According to PBEsol, TaZnSi2 (space group P4/mmm, #123) (remark: doubtful) has an average Fermi velocity of 5.338 10⁵ m/s.

At the LDA level, MnAl (space group Pm-3m, #221) shows a volume of 12.0 Å³/atom.

At the PBEsol level, Cd2HgZnSe4 (space group I-4) shows a polycrystalline shear wave velocity of 1.681 km/s and an elastic Debye temperature θ_D of 188.4 K.

At the PBEsol level, Re3Si4 (space group I4/mmm, #139) (external pressure of 16 GPa) shows a volume of 12.3 Å³/atom.

According to SevenNet-l3i5 (machine-learned potential), LaSc4P4As (space group Imm2, #44) has a G_H of 35.55 GPa, a Hill-averaged Young's modulus of 93.81 GPa, a max. Γ phonon freq. (computed cell) of 325.1 cm-1, a La5P4As–Sc5P4As mixing energy (Immm endmembers as reference) of 60.54 meV per atom, a Voigt-Reuss-Hill Poisson ratio ν_VRH of 0.320 and a longitudinal sound speed in the polycrystalline material of 5.707 km/s.

At the PBEsol level, Cd6SeTe5 (space group P3m1, #156) shows a minimum optical phonon frequency ω_min at the Γ point (imaginary modes negative) of 18.42 cm-1, an average κ_L at 300 K of 3.805 W/mK, a κ_L (⊥ c, 300 K) of 3.890 W/mK and an orientation-averaged phonon thermal conductivity at 300 K for isotopically pure material of 3.855 W/mK.

According to SG4, diamond-structure Pb (space group Fd-3m) has a DOS near E_F (about ±0.4 eV) of 0.296 states/eV per atom.

According to LDA, TaSe2H (space group R3m, #160) has a volume of 16.0 Å³/atom.

According to PBEsol, PtCd2In (space group P4/mmm) (remark: without LO-TO splitting) has a top zone-centre optical mode of 160 cm-1.

According to PBEsol, Zr2TiZn (space group P4/mmm, #123) (remark: without LO-TO splitting) has a top zone-centre optical mode of 234 cm-1.

At the r2SCAN level, Zr3Pd4Sb4 (space group I-42m, #121) shows a minimum optical phonon frequency ω_min at the Γ point (imaginary modes negative) of 93.75 cm-1.

At the HISS level, Ti2W (space group I4/mmm, #139) (+3% equibiaxial strain in (001), other strain components zero) (remark: without LO-TO splitting) shows a top zone-centre optical mode of 312 cm-1.

At the r2SCAN+SOC level, M-type LuTaO4 (space group C2/c, #15) (-2.4% equibiaxial strain in (001), other strain components zero) shows a strain energy E_s of 17.54 meV per atom and an average in-plane normal stress (+ tensile, − compressive) of -10.57 GPa.

At the r2SCAN level, VRuAu2 (space group P4/mmm) (remark: doubtful) shows a volume of 15.6 Å³/atom.

At the PBEsol level, YPt2Ge2 (space group I4/mmm, #139) shows a minimum optical phonon frequency ω_min at the Γ point (imaginary modes negative) of -38.49 cm-1.

According to LDA, Ca2Co3Au (space group R-3m, #166) (biaxial ε_∥ = +1%, (10-10) plane) has a magnetization M of 0.63 μB per atom.

At the HSE06+BSE level, ZrGe2O6 (space group P-31m, #162) shows a lowest direct exciton binding energy of 0.611 eV, a first bright exciton energy E_X of 4.970 eV and a 589 nm refractive index with excitonic contributions included of 2.123.

According to PBEsol, CaRh2O6 (space group P-31m) has a polycrystalline shear wave velocity of 2.880 km/s and an elastic Debye temperature θ_D of 415.1 K.

According to HSE06, HfCuSn (space group P4/nmm, #129) has a volume of 18.8 Å³/atom.

According to HSE06, Ta3Mn3Ir3Al2Tl (space group Imm2, #44) (biaxial ε_∥ = -0.75%, (001) plane) has a volume of 14.5 Å³/atom.

According to r2SCAN, Pb4Hg2SnTe7 (space group R3m, #160) has a formation energy of -0.32 eV per atom.

According to AM05, BeHgS2 (space group Pmc21) has a volume of 19.1 Å³/atom.

At the SevenNet-l3i5 (machine-learned potential) level, Ti5In (space group P-62m) (-0.5% biaxial strain in the (0001) plane) shows a volume of 18.1 Å³/atom.

According to PBEsol+U, CuAgB2S4 (space group I-4, #82) (biaxial ε_∥ = -1.2%, (100) plane) has a strain energy E_s of 2.012 meV per atom and an average in-plane normal stress (+ tensile, − compressive) of -1.763 GPa.

At the PBEsol level, Rb2MgCdF6 (space group Fm-3m, #225) (+2.25% equibiaxial strain in (001), other strain components zero) shows a static k value of 9.6.

At the TM level, Cs2LiIrBr6 (space group P-3m1, #164) (remark: doubtful) shows a m_h* (harmonic average over directions) of 2.193 m_0.

At the PBEsol level, Cd2Nb2S7 (space group C2/m, #12) shows a calculated electronic band gap of 0.31 eV.

At the ωB97X level, half-Heusler HfPtGe (space group F-43m, #216) (external pressure of 5 GPa) shows a calculated electronic band gap of 5.54 eV.

According to HSE06, NaS (space group R3m, #160) has a volume of 22.8 Å³/atom. In the lab, NaS (R-3m) shows a volume of 26.23 Å³/atom (diffraction).

According to AK13, Li2LuO6Cl (space group R-3, #148) (external pressure of 8 GPa) has an average high-frequency dielectric constant of 3.623, a n_∞ (orientational average) of 1.903 and an extraordinary minus ordinary refractive index of 0.062.

According to HSE12s, Eu2Cu2In (space group Immm, #71) has a volume of 25.8 Å³/atom.

According to PBEsol+SOC, InTe (space group Fm-3m) (+4.5% shear strain between [001] and [110]) (remark: without LO-TO splitting) has a top zone-centre optical mode of 90 cm-1.